Calculations on interstitial N in Ag2In2SiS6 [Cc] with the study of a defect in DD-RSH-CAM (with r2SCAN's lattice and size correction) yield a depth of the defect donor level below the conduction band edge (DD-RSH-CAM functional) of 2.07 eV, an acceptor charge transition level (CTL) of the defect above EV in DD-RSH-CAM of 1.74 eV and a deepest defect level from the nearest band edge (DD-RSH-CAM) of 1.04 eV. With r2SCAN, we obtain for Mo₂₄InSi₇ (molybdenum indium silicide) [Im-3] a formation energy per atom of -0.3 eV/atom. Calculations on CuZnGaSe₃ (copper zinc gallium selenide) [Cm] with r2SCAN yield a density ρ of 5.44 g/cm3, an energy above the convex hull of competing phases of 15 meV atom⁻¹ and a cohesive energy per atom of 3.28 eV/atom. Calculations on LaRh₂B₂N [I4/mmm] with r2SCAN yield a formation energy per atom of -1.1 eV/atom. Calculations on Pd20Zn3P6 [Fm-3m] with r2SCAN yield a magnetization M of 0.0 μB per atom. With r2SCAN+rVV10, we obtain for MoIn31P32 [P-43m] a V/N of 25 Å^3/atom. Calculations on Y₁₇Zr₆TiO₃₆ (yttrium zirconium titanium oxide) [P1] with r2SCANh (remark: the magnetic order is undecided) yield a largest local moment of 1.31 Bohr magnetons and a magnetisation μ0M of 0.01 T. With r2SCAN+rVV10, we obtain for Cs₂MgFe(CN)₆ [Fm-3m] a density ρ of 3.02 g/cm3, an energy above the convex hull of competing phases of -10 meV atom⁻¹ and a cohesive energy per atom of 5.64 eV/atom. Calculations on Mg4Te3Se [P-4m2] with r2SCAN+rVV10 yield a density ρ of 3.70 g/cm3, an energy above the convex hull of competing phases of 19 meV atom⁻¹ and a cohesive energy per atom of 3.31 eV/atom. Calculations on the (10-14) surface of BaCu2Ga [R-3m] with PBEsol yield a vacuum work function of 2.8 eV. With r2SCAN, we obtain for the (010) face of CuCd₂GaS₄ (copper cadmium gallium sulfide) [Cm] a valence band maximum below the vacuum level of 5.1 eV. With r2SCAN, we obtain for the (100) face of Ba₈Ta₇ReO₁₆N₈ [P4mm] a surface energy of 1.3 J/m^2. Calculations on the (001) surface of RuSbS [P21/c] with r2SCAN+rVV10 yield a surface energy of 1.4 J/m^2. With r2SCAN, we obtain for intermetallic MnCo₂Ga₃ [P-3m1] a bulk modulus of 154 GPa. Calculations on Sb at the Sn position (Sb(Sn)) in ZrSnO₄ (zirconium tin oxide) [Cmmm] with the study of a defect (r2SCAN, against HSE06's band edges, with one trapped carrier's self-interaction removed) yield a defect formation energy for a midgap Fermi level, minimized over the allowed atomic chemical potentials of -1.02 eV. Calculations on Zn₄OF₆ [P4₂/nmc] with TASK yield a theoretical band gap Eg of 5.0 eV. With r2SCAN, we obtain for the (001) surface of PtCuIn4 [P4/mmm] a vacuum work function of 4.2 eV. Calculations on interstitial Si (Siᵢ) in HfNb₃C₄ (hafnium niobium carbide) [Pm-3m] with r2SCAN yield an effective volume of one added silicon atom of 18.4 Å³ and a change in total cell magnetisation on addition of one silicon atom of 0.00 Bohr magnetons. Calculations on the (0001) face of ScSiI [P-3m1] with r2SCAN+rVV10 yield a vacuum work function of 4.3 eV. With r2SCAN, we obtain for the (100) face of Zr₃Al₃N (zirconium aluminum nitride) [Fd-3m] a surface energy of 2.0 J/m^2. With r2SCAN, we obtain for the (112) face of intermetallic Fe₁₁Os₅ [P4/mmm] a surface energy of 3.0 J/m^2. Calculations on the (110) face of CsGaS₂-mC16 with r2SCAN+rVV10 yield a surface energy of 0.2 J/m^2. With r2SCAN, we obtain for the (310) face of Ti₃Al₂O (titanium aluminum oxide) [P4₁32] a vacuum work function of 4.0 eV. Calculations on Sc₆N₅ (scandium nitride) [C2/m] with r2SCAN yield a crystal elongation from the Wulff construction of 1, an equilibrium morphology flatness of 1, an area fraction of the dominant facet family in the Wulff shape of 67 %, a mean specific surface energy of the Wulff polyhedron of 1.37 J/m^2, an E_f of a 5 nm nanoparticle of -1.842 eV/atom and an equilibrium morphology sphericity of 0.81. With r2SCAN, we obtain for LaNi3In6 [Pmmn] a V/N of 20 Å^3/atom. In experiments on it, the volume is 20.12 Å³/atom (diffraction). With r2SCAN+rVV10, we obtain for TlAgS (thallium silver sulfide) [Pnma] a bulk modulus of 49 GPa. Calculations on the (10-14) surface of La2Rh3Ga [R-3m] with r2SCAN yield a surface energy of 1.3 J/m^2. With DD-r2SCANH with spin-orbit coupling, we obtain for Ga₂Se₅ (gallium selenide) [C2/m] a theoretical band gap Eg of 2.0 eV. Calculations on B2 VMn with r2SCAN yield a V/N of 13 Å^3/atom. When it is measured, the volume is 12.19 Å³/atom (diffraction). Calculations on BaCaPrBiO₆ [P-1] with r2SCAN+rVV10 yield a crystal elongation from the Wulff construction of 1.09, an equilibrium morphology flatness of 1.05, an area fraction of the dominant facet family in the Wulff shape of 14 %, a mean specific surface energy of the Wulff polyhedron of 1.13 J/m^2, an E_f of a 5 nm nanoparticle of -2.448 eV/atom and an equilibrium morphology sphericity of 0.93. Calculations on the (100) face of intermetallic WIr₂ [Pnma] with r2SCAN yield a surface energy of 3.3 J/m^2. Calculations on La₂N₂S [C2/c] with HSE06 yield a formation energy per atom of -1.7 eV/atom.